Calculated properties

With r2SCAN+rVV10, we obtain for BaSi3 [P21/m, #11] a V/N of 24 Å³/atom.
Calculations on CsLaO2 [P63/mmc, #194] with DFT (PBEsol) yield a V/N of 20 Å³/atom.
Calculations on ZB indium phosphide with r2SCAN+rVV10 yield a V/N of 25 Å³/atom. Experimentally, InP (F-43m) has a volume of 25.03 Å³/atom (diffraction).
With DFT (r2SCAN), we obtain for Nb3CP [Cmcm, #63] a V/N of 14 Å³/atom.
Calculations on Rb2W4O13 [Pbcm, #57] with DFT (r2SCAN) yield a V/N of 15 Å³/atom.
With DFT (r2SCAN), we obtain for sodium tellurate [Imma, #74] a V/N of 14 Å³/atom. In the lab, Na2TeO4 (Pbcn) shows a volume of 13.22 Å³/atom (diffraction).
With DFT (r2SCAN), we obtain for potassium tricyanomethanide [P-1, #2] a V/N of 18 Å³/atom.
With vdW-DF-cx, we obtain for BiCl2F [Cm, #8] a V/N of 25 Å³/atom.
Calculations on ZrPO3N [Cc, #9] with r2SCAN+D4 yield a V/N of 11 Å³/atom.
Calculations on Na3SbSeS3 [R3m, #160] with hybrid DFT (HSE06) yield a V/N of 24 Å³/atom.
Calculations on MgAgGe [P4/nmm, #129] with DFT (PBEsol) yield a V/N of 19 Å³/atom.
With rev-vdW-DF2, we obtain for CsHI2 [I4/mcm, #140] a V/N of 41 Å³/atom.
Calculations on LiPd2H2 [I4/mmm] with DFT (PBEsol) yield a V/N of 9 Å³/atom.
With DFT (r2SCAN), we obtain for AuCl [Cmme] a V/N of 26 Å³/atom.
With r2SCAN+rVV10, we obtain for Cs4TeS5 [Pmn21] a V/N of 34 Å³/atom.
Calculations on YB6 [P4/mmm] with DFT (r2SCAN) yield a V/N of 10 Å³/atom.